Calculated properties

With DFT-PBE, we obtain for tetragonal Nb1 W2 (I4/mmm) an average volume per atom of 17 Å^3/atom.

Calculations on SnSi5 (Amm2) with GFN1-xTB (tight binding) yield an average volume per atom of 23 Å^3/atom.

With DFT (LDA), we obtain for Sc6In2CN (Fm-3m) an average volume per atom of 17 Å^3/atom.

With PET-MAD-S 1.6 (machine-learned potential), we obtain for monoclinic C5 Mo1 Nb1 Si3 (Cm) an average volume per atom of 12 Å^3/atom.

With DFT-PBE, we obtain for tetragonal ordered Ba0.5Sr0.5Ag2As2 (I41/amd) an average volume per atom of 23 Å^3/atom.

With MACE-MPA-0 (machine-learned potential), we obtain for PdPtSe2S2 (P-1) (remark: doubtful: it relaxed to a cell whose proportions differ from the given one's by over 8%) an average volume per atom of 25 Å^3/atom.

With rev-vdW-DF2, we obtain for Bi2SeTe2 (R3m) an average volume per atom of 33 Å^3/atom.

Calculations on orthorhombic Al8 Cu1 Pt3 Ta4 (Immm) with DFT-PBE yield an average volume per atom of 16 Å^3/atom.

Calculations on monoclinic ordered W0.5Mo0.5STe (Cm) with vdW-DF-C09 yield an average volume per atom of 21 Å^3/atom.

With DFT-PBEsol, we obtain for rhombohedral Al3 Mg1 Si8 (R-3m) an average volume per atom of 18 Å^3/atom.

With PET-OMAD-S (machine-learned potential), we obtain for tetragonal Ir1 La1 P1 (I41md) an average volume per atom of 20 Å^3/atom.

With DFT-r2SCAN, we obtain for CsCdI2Br (P4/mmm) an average volume per atom of 40 Å^3/atom.

Calculations on PdNiGeSi (P21) with DFT-r2SCAN yield an average volume per atom of 14 Å^3/atom.

With PBE+D3(BJ), we obtain for monoclinic S6 Se2 Sn3 Zr1 (C2/m) an average volume per atom of 23 Å^3/atom.

With PET-MAD-S 1.6 (machine-learned potential), we obtain for monoclinic Al1 Ga1 N5 Sc2 Y1 (Cm) an average volume per atom of 11 Å^3/atom.

With PET-OMat-S (machine-learned potential), we obtain for NiRh2S4 (Fd-3m) an average volume per atom of 16 Å^3/atom.

Calculations on C54 titanium digermanide (Fddd) with DFT-PBEsol yield an average volume per atom of 15 Å^3/atom. In the lab, it shows a volume of 15.97 Å³/atom (diffraction).

Calculations on monoclinic ordered HfSi0.5Sn0.5 (P21/m) with DFT-PBEsol yield an average volume per atom of 19 Å^3/atom.

With SevenNet-0 (machine-learned potential), we obtain for tetragonal Cd3 Cl4 F2 (I4/mmm) an average volume per atom of 29 Å^3/atom.

With DFT-r2SCAN, we obtain for monoclinic Al4 B1 P5 (Cm) an average volume per atom of 19 Å^3/atom.

With DFT-PBEsol, we obtain for TiWAl3Sn (Fdd2) an average volume per atom of 19 Å^3/atom.

Calculations on cubic wolfram (Im-3m) with DFT-PBEsol yield an average volume per atom of 16 Å^3/atom. Experimentally, it has a volume of 15.85 Å³/atom (298 K, diffraction).

Calculations on monoclinic Ga2 Lu1 O6 Sc1 (Cm) with MACE-MPA-0 (machine-learned potential) yield an average volume per atom of 12 Å^3/atom.

With SevenNet-0 (machine-learned potential), we obtain for In2GaAlO6 (R3) an average volume per atom of 11 Å^3/atom.

With SevenNet-0 (machine-learned potential), we obtain for trigonal trimagnesium diphosphide (P-3m1) an average volume per atom of 20 Å^3/atom. As measured, Mg3P2 (Pn-3m) has a volume of 20.75 Å³/atom (diffraction).

Calculations on tetragonal magnesium metaniobate (P-421m) with SevenNet-l3i5 (machine-learned potential) yield an average volume per atom of 12 Å^3/atom. Measurements on MgNb2O6 (Pbcn) find a volume of 11.31 Å³/atom (diffraction).

With WC, we obtain for trigonal Au1 Cu1 Sn2 (P-3m1) an average volume per atom of 21 Å^3/atom.

With PBE+D3, we obtain for Cd4S3Se (Amm2) an average volume per atom of 26 Å^3/atom.

Calculations on monoclinic ordered In0.5GaAl0.5S3 (Cm) with PET-MAD-S 1.6+D3(BJ) (machine-learned potential) yield an average volume per atom of 21 Å^3/atom.

Calculations on tetragonal tin(II) oxide with PBE+D3(BJ) yield an average volume per atom of 17 Å^3/atom. As measured, SnO (P4/nmm) has a volume of 17.46 Å³/atom (diffraction).

Calculations on half-Heusler YNiSb with DFT-PBE yield an average volume per atom of 21 Å^3/atom. In the lab, it shows a volume of 20.96 Å³/atom (diffraction).

Calculations on trigonal N3 Nb1 Zr2 (P-3m1) with SevenNet-0 (machine-learned potential) yield an average volume per atom of 12 Å^3/atom.